First-principles data

| formula | space group | method | remark | result | experimental value |
|---|---|---|---|---|---|
| indium niobate | #13 | BEEF-vdW | - | C33 259 GPa; C44 63.0 GPa; C66 40.8 GPa | - |
| Aurivillius-phase strontium bismuth niobate | #36 | vdW-DF3-opt2 | - | formation energy from the elements -2.5 eV atom⁻¹ | - |
| terbium iron garnet (Tb₃Fe₅O₁₂) | - | r2SCAN+D4 | - | V/N 12 Å³ per atom | volume = 12.02 Å³/atom (diffraction) |
| CsCl-type FeTi | - | PBE+D3 | - | bulk modulus B 209 GPa | - |
| B2 GaRu | - | revPBE+D3 | - | site-resolved spin magnetic moment of Ru 0.00 μB | - |
| Tl6SeI4 | P4/mnc | r2SCANh | - | a-axis lattice constant 9.326 angstrom; length of lattice vector c 9.928 angstrom | a = 9.178, c = 9.675 Å (diffraction) |
| wolframite-type MgMoO4 | P2/c | PBE+D3 | - | formation energy from the elements -2.3 eV atom⁻¹ | MgMoO4 (C2/m): formation enthalpy = -329.9 kcal/mol (298 K) |
| TaTl₃S₄ | #217 | PBE0 | - | formation energy from the elements -0.8 eV atom⁻¹ | - |
| ferroelectric tin thiohypodiphosphate | - | BEEF-vdW | - | a-axis lattice constant 6.715 angstrom; b 7.748 angstrom; length of lattice vector c 12.015 angstrom; unit cell parameter beta 123.80 ° | a = 6.523 Å (293 K, X-ray powder diffraction, on the paper's own axes) |
| ZrCuRbSe₃ | #63 | vdW-DF-cx | - | a-axis lattice constant 3.869 angstrom; b 15.084 angstrom; length of lattice vector c 10.119 angstrom | a = 3.895 Å (single crystal, 293 K, single-crystal X-ray diffraction, on the paper's own axes) |
| Heusler InMnCu₂ | - | BEEF-vdW | - | magnetization M 1.0 μ_B/atom | saturation moment per atom = 1 μB (moment per Mn) |
| TiAl3-type Pt₃V | - | r2SCAN+D3 | in its own antiferromagnetic order | magnetization M 0.0 μ_B/atom | saturation moment per atom = 0.025 μB (4.2 K, high-field magnetization to 150 kOe) |